Poisson's ratio: theory against experiment

### grossite CaAl4O7
| source | value | notes |
|---|---|---|
| DFT (r2SCAN) | 0.3 | calculated |
| expt. | 0.25 | monoclinic |

### α-TeO2
| source | value | notes |
|---|---|---|
| DFT-PBEsol | 0.231 | calculated |
| MACE-MPA-0 (machine-learned potential) | 0.223 | calculated |
| DFT (r2SCAN) | 0.28 | calculated |
| expt. | 0.33 | - |
| expt. | 0.303 | tetragonal, 293 K, Hill average from single-crystal constants, ultrasonic pulse |
| expt. | 0.314 | tetragonal, 298 K, Hill average from single-crystal constants, ultrasonic pulse |

### α-NbO2 (I41/a)
| source | value | notes |
|---|---|---|
| DFT-PBEsol | 0.337 | calculated |
| hybrid DFT (HSE06) | 0.319 | calculated |
| PBE0 | 0.318 | calculated |
| expt. | 0.318 | tetragonal, 298 K, Hill average from single-crystal constants, ultrasonic pulse |
| expt. | 0.319 | tetragonal, 296 K, Hill average from single-crystal constants, ultrasonic pulse |

### B2 NiAl
| source | value | notes |
|---|---|---|
| PBE0 | 0.279 | calculated |
| DFT-PBE | 0.304 | calculated |
| DFT-PBEsol | 0.302 | calculated |
| expt. | 0.31 | CsCl type (B2) |
| expt. | 0.313 | polycrystal, 295 K |
| expt. | 0.318 | ultrasonic pulse-echo |
| expt. | 0.307 | - |

### beryl (Be3Al2Si6O18)
| source | value | notes |
|---|---|---|
| PBE0 | 0.315 | calculated |
| hybrid DFT (HSE06) | 0.315 | calculated |
| DFT-PBE | 0.313 | calculated |
| expt. | 0.309 | beryl, single crystal, 298 K, sample of density 2.698 g/cm3, Hill average from single-crystal elastic constants, ultrasonic pulse |
| expt. | 0.306 | beryl, single crystal, 298 K, sample of density 2.724 g/cm3, Hill average from single-crystal elastic constants, ultrasonic pulse |

### hcp Mg (P63/mmc)
| source | value | notes |
|---|---|---|
| DFT (LDA) | 0.277 | calculated |
| DFT-PBE | 0.277 | calculated |
| DFT-PBEsol | 0.274 | calculated |
| expt. | 0.28 | hcp, 298 K |

### rutile MnF2
| source | value | notes |
|---|---|---|
| PBE0 | 0.348 | calculated |
| hybrid DFT (HSE06) | 0.348 | calculated |
| DFT (r2SCAN) | 0.366 | calculated |
| expt. | 0.349 | rutile, 293 K, Hill average of single-crystal constants, pulse ultrasonic |
| expt. | 0.343 | rutile, 298 K, Hill average from single-crystal elastic constants, resonance |
| expt. | 0.341 | rutile, 300 K, Hill average of single-crystal constants, pulse ultrasonic |

### fluorite-type PbF2
| source | value | notes |
|---|---|---|
| DFT-PBE | 0.347 | calculated |
| DFT (LDA) | 0.368 | calculated |
| PBE0 | 0.344 | calculated |
| expt. | 0.333 | fluorite, 300 K, Hill average of single-crystal elastic constants, ultrasonic pulse |
| expt. | 0.334 | fluorite, 298 K, Hill average of single-crystal elastic constants, resonance |

### wurtzite BeO (P63mc)
| source | value | notes |
|---|---|---|
| hybrid DFT (HSE06) | 0.206 | calculated |
| DFT (LDA) | 0.215 | calculated |
| DFT (r2SCAN) | 0.201 | calculated |
| expt. | 0.201 | isotropic average of measured elastic constants |
| expt. | 0.26 | ceramic |
| expt. | 0.25 | ceramic, rough typical value |

### B1 TaC
| source | value | notes |
|---|---|---|
| DFT-PBE | 0.225 | calculated |
| DFT (r2SCAN) | 0.223 | calculated |
| PBE0 | 0.217 | calculated |
| expt. | 0.24 | experiment of Brown et al. 1966 |

### BN (P63/mmc)
| source | value | notes |
|---|---|---|
| rVV10 | 0.227 | calculated |
| DFT (LDA) | 0.233 | calculated |
| GFN1-xTB (tight binding) | 0.24 | calculated |
| expt. | 0.23 | hexagonal |

### Bi-I
| source | value | notes |
|---|---|---|
| DFT-PBEsol | 0.334 | calculated |
| DFT (r2SCAN) | 0.289 | calculated |
| DFT (LDA) | 0.302 | calculated |
| expt. | 0.33 | polycrystal, 295 K |
| expt. | 0.3336 | polycrystal, 298 K |
| expt. | 0.332 | A7 |